First-principles data

tetragonal sodium copper tin nitride NaCuSnN2 (P-4m2), on the lattice of NaCuTiN2 by DFT (PBEsol) -> mean distance to the nearest neighbour 2.183 Å, mean distance from the Sn site to its 4 nearest neighbours 2.141 Å
tetragonal TiO2 (titania) (P42/mnm), on the lattice of ZrO2 by DFT (PBEsol) -> theoretical band gap 1.48 eV [lab value: unstrained TiO2 (phase not stated): band gap 3.0 eV (bulk)]
rhombohedral ordered Ga0.25In0.75As (R3m) by MACE-MPA-0 (machine-learned potential) -> volume 28.3 Å³ per atom
InAl3N4 (P3m1), at 10 GPa by DFT (PBEsol) -> hole mass (harmonic mean over directions) 0.742 m_e
MnTe (P63/mmc) by DFT (PBEsol) (remark: doubtful) -> density of states within about 0.2 eV of the Fermi level 0.352 states/eV per atom
orthorhombic W-Fe compound WFe (Cmmm), -3.6% biaxial strain in the (001) plane, other dimensions held by WC -> density of states within about 0.4 eV of the Fermi level 0.801 states/eV per atom, largest spin moment on one atom 1.753 μB
TaWSe2Te2 (P3m1), +1.5% biaxial strain in the (0001) plane by DFT-LDA (remark: doubtful) -> density of states within about 0.4 eV of the Fermi level 0.448 states/eV per atom
tetragonal TaSbO5 (I4mm) by r2SCAN meta-GGA -> volume 18.4 Å³ per atom
ZrPtS2Se2, sheet, +1.6% biaxial strain in its plane by DFT (PBEsol) (remark: doubtful: the k-points may have missed a band edge, or a crossing of bands) -> mean electron effective mass 0.44 electron masses
tetragonal PbZrO3 (lead zirconium oxide) (P4mm) by DFT (PBE) -> volume 15.0 Å³ per atom [lab value: PbZrO3 (Pbam): volume 14.25 Å³/atom (300 K, diffraction)]
trigonal Ru-Ni compound Ru5Ni (P-3m1) by DFT (PBE) -> volume 13.4 Å³ per atom
Ba2TiTaO6 (P4/mmm) by DFT (PBE) -> volume 13.6 Å³ per atom
orthorhombic SbGaB2N4 (Amm2) by MS2 -> volume 9.7 Å³ per atom
hexagonal Rh-Co compound RhCo3 (P-6m2) by SevenNet-0 (machine-learned potential) -> volume 11.7 Å³ per atom
trigonal InGa2NSb2 (P3m1) by PET-OMat-S (machine-learned potential) -> formation energy 0.27 eV per atom
rhombohedral InP (indium(III) phosphide) (R-3m) by DFT (PBE) -> formation energy -0.13 eV per atom [lab value: InP (F-43m): formation enthalpy -22.3 kcal/mol (298 K)]
monoclinic GaAsS2Se2 (P2/m) by PBE+D3(BJ) -> volume 20.0 Å³ per atom
GeSn2 (I-4m2) by DFT-LDA -> volume 29.1 Å³ per atom
RuNiGeSi (Pm), -3% biaxial strain in the (001) plane by MACE-MPA-0 (machine-learned potential) -> energy relative to the unstrained cell 21.12 meV/atom, mean in-plane stress, positive in tension -8.517 GPa
tetragonal Al3NSb2 (I-4m2) by SevenNet-l3i5 (machine-learned potential) (remark: doubtful: it relaxed to a cell whose proportions differ from the given one's by over 8%) -> elastic constant C44 22.69 GPa, Poisson's ratio (Hill average) 0.391, longitudinal speed of sound in a polycrystal 4.403 km/s, transverse speed of sound in a polycrystal 1.866 km/s, elastic Debye temperature 226.3 K
Y2Sc2AlIn3N8 (P2) by DFT (PBE) -> theoretical smallest direct gap 1.102 eV
tetragonal Zn-In-Al compound ZnInAl (P4mm) by DFT (PBE) (remark: doubtful) -> mean Fermi velocity 9.564 10⁵ m/s
cubic TiPb2AsO6 (Fm-3m), at 4 GPa by DFT (PBE) -> density of states within about 0.2 eV of the Fermi level 0.162 states/eV per atom
tetragonal NiPdGeSi (P4mm), -1.6% biaxial strain in the (100) plane by DFT (PBEsol) -> lattice constant c 4.851 Å, density 8.274 g/cm³, mean distance to the nearest neighbour 2.344 Å, shortest distance from Ge to its first shell of neighbours 2.343 Å, longest distance from Ge to its first shell of neighbours 2.801 Å, strain normal to the (100) plane 2.504 %